Simulation summary

GGA-PBEsol run on Al2Ta3Sc3N2 in Amm2, [100] axis strained by +3%, remaining dimensions unchanged finished: density of states within about 0.2 eV of the Fermi energy = 0.621 states/eV per atom, strain energy = 10.79 meV atom⁻¹, axial stress under uniaxial loading (tensile positive) = 7.343 GPa
GGA-PBE run on TaWO4 in P-42_1m finished: volume = 11.7 Å3/atom
GGA-PBEsol run on V2Ti3CN4 in R3m, at 9 GPa finished: volume = 8.8 Å3/atom
LDA run on YScAlN3 in P3m1 finished: volume = 11.0 Å3/atom
GGA-PBEsol run on KO3Cl in Pnma finished: volume = 17.3 Å3/atom [experiment: volume 17.35 Å³/atom (296 K, diffraction)]
r²SCAN run on CuNaH2S2 in Pccm, -1% (010) biaxial strain finished: maximum first-shell bond length around sulfur = 1.353 Å
LAK run on ThTi2O6 (thorium titanate) in C2/m, uniaxial strain ε = +1% along [001] finished: mh* (harmonic average over directions) = 1.364 m_e
HSE run on VGaTe4 in P2/m finished: calculated Eg = 0.00 eV
PET-OMAD-S (machine-learned potential) run on InBP2 in P-4m2 finished: single-crystal elastic constant C44 = 76.94 GPa, Poisson's ratio νH in the Hill approximation = 0.267, empirical Vickers hardness estimate = 8.319 GPa, longitudinal acoustic velocity (polycrystalline average) = 6.247 km s⁻¹, transverse sound velocity vt of the polycrystalline aggregate = 3.522 km s⁻¹, Debye temperature from elastic constants = 449.0 K
PBE+D3(BJ) run on HgCd2Br3I3 in I-4m2, at 0.5 GPa finished: ΔV/V = -2.693 %
GGA-PBE run on ordered AlP0.875As0.125 in Pmm2 finished: lowest optical phonon frequency at Γ (imaginary shown as negative) = 85.44 cm⁻¹
SCAN run on NbFeCaSrO6 in F-43m (remark: doubtful: it includes the strain energy of another functional's geometry) finished: enthalpy of formation = -2.84 eV per atom
PBE+D3(BJ) run on WNbS4 in P-6m2, uniaxial strain ε = -1% along [11-20] finished: mean transverse normal strain = 0.167 %
GGA-PBE run on InLa3B in Pm-3m finished: incompressibility = 45 GPa
GGA-PBE run on In2GaAlSe6 in R3, +1% uniaxial strain along [0001] finished: strain energy = 0.575 meV atom⁻¹, axial stress under uniaxial loading (tensile positive) = 0.800 GPa
HSE06@PBE run on w-BN in P63mc, +1.5% biaxial strain in the (0001) plane, other dimensions held finished: calculated Eg = 6.68 eV [experiment: unstrained BN (hexagonal, P63/mmc): band gap 6.4 eV (approximate)]
GGA-PBE run on PbBaCs2Cl6 in P4/mmm finished: calculated Eg (direct) = 2.853 eV
rigid-ion Morse (force field) run on ordered Mg0.5Zn0.5O in P3m1, uniaxial strain ε = -0.75% along [0001] finished: strain energy = 0.130 meV atom⁻¹, axial stress under uniaxial loading (tensile positive) = -0.473 GPa
GGA-PBEsol run on Pt3FeZr2 in R-3m, +1.8% shear deformation between [0001] and [1-100] finished: magnetic moment per atom = 0.30 μB/atom
PBE+U run on AgCdCoF6 in P-31c finished: a-axis lattice constant = 5.603 Å, c lattice constant = 9.435 Å
SCAN run on HfMoS4 in Cmmm finished: calculated Eg = 0.00 eV
SevenNet-0 (machine-learned potential) run on HfTi2BaO6 in R32 finished: volume = 12.3 Å3/atom
r²SCAN run on ordered Sb0.5P0.5AsGa in Cm finished: density ρ = 5.007 g cm⁻³, average nearest-neighbor distance = 2.416 Å, a-axis lattice constant = 6.725 Å, b = 12.03 Å, c lattice constant = 4.063 Å, conventional unit-cell parameter β = 116.8 degrees
GGA-PBEsol run on wurtzite ZnTe in P63mc finished: calculated Eg = 1.29 eV [experiment: ZnTe (P63mc): band gap 2.3 eV (nanostructure, micro-photoluminescence of single nanowires at room temperature)]